DFT results

DFT-PBE gives Pt a bulk modulus B of 249 GPa. When it is measured, the bulk modulus is 276 GPa (fcc).

r²SCAN+D3 gives Ba3V2O8 (R-3m) a unit cell dimension a of 5.761 Å and a lattice parameter c of 21.290 Å. In experiments on it, a = 5.785, c = 21.317 Å (powder X-ray diffraction).

PET-OMat, harmonic, on a structure that the potential relaxed and DFT didn't gives scheelite WCaO₄ (remark: without LO-TO splitting) a maximum zone-center phonon frequency (no LO-TO splitting) of 854 cm-1. When it is measured, the highest zone-centre phonon is 910 cm⁻¹ (spontaneous Raman).

BEEF-vdW gives MgBr2 (P-3m1) an enthalpy of formation of -1.54 eV/atom. In experiments on it, the formation enthalpy is -524.2 kJ/mol (powder, 298 K, solution calorimetry).

RPBE gives monoclinic NiP₂ an average volume per atom of 15.3 Å³ per atom. Experimentally, it has a volume of 14.50 Å³/atom (diffraction).

DFT (LDA) predicts that hP12-WB₂ (No. 194) has an elastic constant C33 of 743 GPa, an elastic constant C44 of 249 GPa and an elastic constant C66 of 238 GPa.

DFT-PBEsol predicts that TaFe2 (P63/mmc) has an average volume per atom of 12.3 Å³ per atom.

DFT-r2SCAN gives bytízite (Cu₃SbSe₃) a unit cell dimension a of 8.017 Å, a lattice parameter b of 10.604 Å and a lattice parameter c of 6.829 Å. Measurements on it find a = 7.981, b = 10.604, c = 6.834 Å (powder, X-ray diffraction, on the paper's own axes).

r²SCAN+rVV10 gives TlAsS₂ (No. 14) a cohesive energy (E_c) of 3.22 eV/atom.

LAK predicts that Heusler FeCo₂Ge (No. 225) has a spin moment per Co atom of 1.62 μB and a spin moment per Fe atom of 3.21 μB. In experiments on it, the ordered moment is 2.56 μB (for Fe, 5 K, powder neutron diffraction).

vdW-DF-cx predicts that skutterudite IrAs₃ has a bulk modulus B of 141 GPa. In the lab, IrAs3 (Im-3) shows a bulk modulus of 150 GPa (skutterudite).

BEEF-vdW gives LuSi (No. 63) an average volume per atom of 20.0 Å³ per atom.